Computed values

HSE06 gives cubic lead titanium oxide (Pm-3m starting model) a calculated energy gap of 2.76 eV.

revTPSS gives antiperovskite Sc3BPb a volume per atom of 20.2 Å³/atom. Measurements on Sc3BPb (Pm-3m) find a volume of 19.75 Å³/atom (diffraction).

PBE predicts that Cs2PbSnI6 [P4/m] ((001)-plane biaxial strain: -3%) has a calculated energy gap of 0.51 eV. In experiments on CsPb0.5Sn0.5I3 (alloy, Pnma), the band gap is 1.34 eV (film, optical absorption).

PBEsol gives YFeO3 [P63/mmc] (spins ferromagnetic) a DOS within ~0.2 eV of EF of 0.622 states/eV per atom, a spin polarisation near the Fermi level of -2.98 % and a maximum spin magnetic moment on a single atom of 3.352 Bohr magnetons.

PBEsol gives Co4Pt3Pd [Pmmm] (8 GPa) a magnetic moment per atom of 1.08 Bohr magnetons per atom.

PET-OMat-S (machine-learned potential) gives La2RhZn [P4/mmm] a min. optical phonon freq. at Γ (imag. as negative) of 45.59 cm⁻¹.

PBE predicts that TiReSi [P-62m] (ε_[0001] = +2%, uniaxial) has a volume per atom of 14.6 Å³/atom.

MACE-MPA-0 (machine-learned potential) predicts that palladium monoantimonide [F-43m] has a volume per atom of 27.0 Å³/atom. In experiments on PdSb (P63/mmc), the volume is 20.10 Å³/atom (diffraction).

PBEsol gives alpha-cesium lead tribromide ((001)-plane biaxial strain: +1.5%) a conduction-band effective mass of 0.19 m_e.

RPBE predicts that B1 lithium chloride (3 GPa) has a conduction-band effective mass of 0.44 m_e.

MACE-MPA-0 (machine-learned potential) predicts that LiCrAsBr [P3m1] (same cell size and shape as LiCrAsI) has a min. optical phonon freq. at Γ (imag. as negative) of 63.47 cm⁻¹.

r2SCAN gives zinc(II) oxide [F-43m] (+3.6% shear deformation between [001] and [110]) a conduction-band effective mass of 0.18 m_e. When unstrained ZnO (P63mc) is measured, the electron mass is 0.27 m_e (mean value).

PBEsol predicts that Si2GeO6 [C222] (-2.4% biaxial strain in the (001) plane) has a calculated energy gap of 4.55 eV.

PET-OMat-S (machine-learned potential) predicts that LaMnCrGe2 [I-4m2] (remark: not the ground state; without LO-TO splitting) has a highest phonon wavenumber at q = 0 (without LO–TO splitting) of 267 cm⁻¹.

PBE gives YAuOTe [P3m1] a DOS within ~0.2 eV of EF of 0.305 states/eV per atom and an average band velocity magnitude at EF of 2.962 10⁵ m/s.

r2SCAN predicts that ordered RuGe0.25Si0.75 [R3] (ε_[0001] = -2.4%, uniaxial) has a calculated energy gap of 0.22 eV.

PBEsol gives beta-manganese monoboride ((001)-plane biaxial strain: +4.5%) a magnetic moment per atom of 0.93 Bohr magnetons per atom. Experimentally, unstrained MnB (Pnma) has a saturation moment per atom of 0.9182 μB (powder, magnetometry).

LAK predicts that platinum dibismuthide [P-3m1] has an E_form of -0.18 eV per atom.

GFN1-xTB (tight binding) gives WMoS2Se2 [P-6m2] (at 6 GPa) a min. optical phonon freq. at Γ (imag. as negative) of 43.70 cm⁻¹.

PBEsol gives Sc3Ge2N3O4 [I-4m2] a conduction-band effective mass of 0.93 m_e.

PBE gives VWO5 [I4mm] (at 12 GPa) a magnetic moment per atom of 0.02 Bohr magnetons per atom.

PBE predicts that cristobalite-type boron arsenate [I-4] has an E_form of -1.68 eV per atom.

LDA (VWN) gives ScGaN2 [R-3m] (on the lattice of ScInN2) a calculated minimum direct energy gap of 1.793 eV.

PET-MAD-S 1.6 (machine-learned potential) gives Rb4Ca3CdCl12 [Im-3m] (+1.5% uniaxial strain along [001], other dimensions held) a strain energy Es of 1.226 meV/atom and a longitudinal stress in uniaxial tension (+) or compression (−) of 0.827 GPa.